First-principles data

Q: What does HSE06 hybrid DFT give for hexagonal LiO (P63/mmc)?
A: The calculated smallest direct gap is 4.624 eV.
In experiments on LiO (P63/mmc), the optical gap is 3.0 eV (powder, 295 K, UV/Vis diffuse reflectance).

Task: estimate the DFT-LDA result for KBaP (F-43m).
Answer: shear modulus (Hill average) 12.69 GPa, Young's modulus (Hill average) 33.21 GPa, elastic constant C11 52.28 GPa, elastic constant C12 17.26 GPa and elastic constant C44 10.21 GPa

Q: What does DFT (PBEsol) give for TaFeCo$_4$ (F-43m)?
A: The density of states within about 0.2 eV of the Fermi level is 1.309 states/eV per atom, the spin polarisation near the Fermi level is -58.12 % and the largest spin moment on one atom is 2.599 μB.

Q: What does DFT (PBEsol) give for Cl6Li2Pt (Fm-3m, #225)?
A: The lowest optical phonon at the zone centre (negative if imaginary) is -182.0 cm⁻¹, the mean electronic relative permittivity is 3.794, the long-wavelength refractive index (mean over directions) is 1.948 and the birefringence (extraordinary less ordinary index) is 0.000.

Q: What does r2SCAN+rVV10 give for α-germanium(II) selenide (Pnma) (uniaxial strain ε = -1.5% along [010])?
A: The hole mass (harmonic mean over directions) is 0.902 m_e, the energy relative to the unstrained cell is 0.896 meV/atom and the uniaxial stress, positive in tension is -0.861 GPa.

Task: estimate the DFT (PBEsol) result for Pb$_5$Sn$_2$Te$_7$ (Immm) (Immm configuration, 48% heteroatomic pairs).
Answer: volume 32.8 Å³/atom

Q: What does MACE-MPA-0 (machine-learned potential) give for MgZnO$_2$ (Pmmn)?
A: The volume is 9.9 Å³/atom.

Task: estimate the r2SCAN meta-GGA result for CrRh$_3$ (Pm-3m).
Answer: magnetic moment 0.44 μB/atom